Computed values

Experimentally, FeGe (cubic B20, P213) has a highest zone-centre phonon of 290 cm⁻¹ (single crystal, far-infrared reflectivity). When FeGe (space group Pnma) is calculated with r²SCAN, the highest zone-centre line's slope with pressure is 4.19 cm⁻¹ per GPa, the highest zone-centre line's Grüneisen parameter is 1.82, the highest Raman-active line's slope with pressure is 4.19 cm⁻¹ per GPa, the least Grüneisen parameter of a zone-centre line above 50 cm⁻¹ is 0.49, the bulk modulus under hydrostatic pressure is 129 GPa and the highest vibration at Γ, without the longitudinal shift is 298 cm⁻¹.
Experimentally, MgBr2 (P-3m1) has a band gap of 8.2 eV. When MgBr2 (magnesium dibromide) (space group P-3m1) is calculated with HSE, the theoretical band gap is 5.58 eV.
When BF3 (boron(III) fluoride) (space group P6_3/m) (scheme: MBD, parts: molecules) is calculated with HSE06 without dispersion (on r2SCAN+D3's structures), the lattice energy in HSE06 without a dispersion term is 0.4 kJ/mol.
We ran r2SCAN+rVV10 on Ru6Ti6AsP5 (space group P-62m) and found that its volume is 13.8 Å³ per atom.
We ran HSE on IrSm2LiO6 (space group P2_1/c) (remark: 4f levels left out) and found that its theoretical least direct gap is 1.52 eV.
Experiment gives AgGaTe2 (I-42d) a thermal conductivity of 1.7 W/(m K) (polycrystal, 300 K). We ran r2SCAN+rVV10 on AgGaTe2 (silver gallium ditelluride) (space group I-42d) (temperature: 300) and found that its lattice thermal conductivity along c at 300 K by the Boltzmann equation in r2SCAN is 1.52 W/(m K).
We ran r²SCAN on ZnCd2MgAs4 (space group P2_1) and found that its density is 5.69 g/cm³, its energy above competing phases is 69 meV/atom and its cohesive energy is 2.36 eV/atom.
When GaNbTi2H (space group Cmcm) is calculated with a learned potential, on a structure that the potential relaxed and DFT didn't, the volume by a learned potential, on a structure that it relaxed and DFT didn't is 13.50 Å³ per atom, the formation energy by a learned potential, on a structure that it relaxed and DFT didn't is -0.358 eV per atom and the energy above rivals by a learned potential, on a structure that it relaxed and DFT didn't is 49 meV per atom.